Computed values

Compound, Symmetry, System, Method, Volume per atom [Å³ per atom], experiment
WSiC2, P63mc, -, PW91, 11.8, -
cubic perovskite BaTiO3, -, -, PET-OMat-S (machine-learned potential), 13.1, volume = 12.89 Å³/atom (diffraction)
Ga2AsP, P-4m2, 4 + 4 superlattice, PET-OMAD-S (machine-learned potential), 21.4, -
ordered Al0.5Ga0.5P, P-4m2, (2+2) SL, PBE, 20.9, -
ordered NbMo1.5W1.5, R-3m, (1+1) SL, LDA, 15.7, -
PtPdTe2Se2, P2, (2+2) SL, AM05, 22.7, -
NaLiTe, P4/nmm, -, LDA, 23.3, NaLiTe (Pnma): volume = 25.07 Å³/atom (diffraction)
ordered Mo0.5W0.5N, P3m1, (2+2) SL, SevenNet-0 (machine-learned potential), 10.3, -
HfSiO4, Cmmm, -, SevenNet-l3i5 (machine-learned potential), 10.3, HfSiO4 (I41/amd): volume = 10.73 Å³/atom (diffraction)
HfTiCN, P-6m2, 4 + 4 superlattice, MACE-MPA-0 (machine-learned potential), 11.1, -
ordered Zn0.5Cd0.5Se0.5Te0.5, P-4m2, (4+4) SL, PET-OMat-S (machine-learned potential), 29.7, -
AgCuNiIn, P4/mmm, (2+2) SL, r2SCAN, 14.8, -